{"formula": "gallium monoselenide", "sg": "P-6m2", "case": "sheet, 4-layer-thick film", "xc": "PBEsol+D3(BJ)", "computed electronic band gap [eV]": 0.99, "expt.": "GaSe (two tetralayers, P-6m2): band gap = 3.0 eV (few layers, film, 2 layers, 77 K, STS)"}
{"formula": "(010)-oriented ordered Cd0.5Zn0.5Se surface", "sg": "Cm", "case": "film thickness 4.1 Å", "xc": "PBE0@PBE", "computed electronic band gap [eV]": 4.02, "expt.": "bulk Cd0.5Zn0.5Se (alloy, F-43m): band gap = 2.1 eV (experimental value quoted from Adachi's 2009 compilation)"}
{"formula": "Al3BP4", "sg": "P-43m", "xc": "HSE06@PBE", "computed electronic band gap [eV]": 1.81}
{"formula": "Bi2Sb2SeTe5", "sg": "Pm", "xc": "vdW-DF-cx", "computed electronic band gap [eV]": 0.21}
{"formula": "(100)-oriented ordered ZnS0.6Te0.4 surface", "sg": "C2", "case": "film thickness 17.8 Å", "xc": "HSE06@PBE", "computed electronic band gap [eV]": 2.04}
{"formula": "wurtzite gallium(III) antimonide", "sg": "P63mc", "xc": "PBE", "computed electronic band gap [eV]": 0.00, "expt.": "GaSb (P63mc): band gap = 0.84 eV (nanostructure, monochromated valence EELS onset)"}
{"formula": "low cristobalite (silicon(IV) oxide)", "case": "(001)-oriented surface, film thickness 15.8 Å", "xc": "HSE06@PBE", "computed electronic band gap [eV]": 5.71, "expt.": "bulk SiO2 (phase not stated): band gap = 8.8 eV"}
{"formula": "zinc-blende cadmium monosulfide", "xc": "PBE0@PBE", "computed electronic band gap [eV]": 2.74, "expt.": "band gap = 2.4 eV (sphalerite)"}
{"formula": "Ga2Al2GeO8", "sg": "C2/m", "case": "(001) surface, 15.2 Å film", "xc": "PBEsol", "computed electronic band gap [eV]": 1.47}
{"formula": "(11-20)-oriented diindium trisulfide surface", "sg": "R-3", "case": "film thickness 6.5 Å", "xc": "HSE06", "computed electronic band gap [eV]": 2.75, "expt.": "bulk In2S3 (β, I41/amd): band gap = 2.0 eV (direct)"}
{"formula": "(11-20)-oriented AgCuBr2 surface", "sg": "R3m", "case": "film thickness 8.4 Å", "xc": "HSEsol", "computed electronic band gap [eV]": 2.40}
{"formula": "(11-20)-oriented YAl3N4 surface", "sg": "P3m1", "case": "film thickness 8.2 Å", "xc": "HSE06", "computed electronic band gap [eV]": 3.15}